DFT results

* Hg3Te2Cl2 (space group I213): r2SCAN meta-GGA Kurtz–Perry effective second-harmonic generation coefficient d_KP 2.10 pm/V, maximum SHG coefficient d for parallel pump and harmonic polarizations 2.87 pm/V, refractive index 2.613, Miller δ 0.011 pm/V [experimental value: refractive index 2.68 (at 700 nm, measured dispersion)]
* O6PtSrTe (space group P312), 300 K: r2SCAN meta-GGA lattice contribution to the thermal conductivity parallel to a 13 W/mK, κ_lat (b axis) 13 W/mK, lattice thermal conductivity along [001] 4.4 W/mK
* Ca2MnN4W (space group Pmn21): r2SCAN meta-GGA mean vibrational wavenumber of the Ca sublattice 225 cm⁻¹, mean vibrational wavenumber of the Mn sublattice 184 cm⁻¹, mean vibrational wavenumber of the W sublattice 192 cm⁻¹, mean vibrational wavenumber of the N sublattice 502 cm⁻¹
* GeNi2O4 (space group Fd-3m): PBEsol+U wavenumber of the most intense infrared band 638 cm⁻¹, highest infrared intensity among the vibrational modes 2043 km/mol, sum of IR intensities 4021 km/mol, max. polar LO freq. 741 cm⁻¹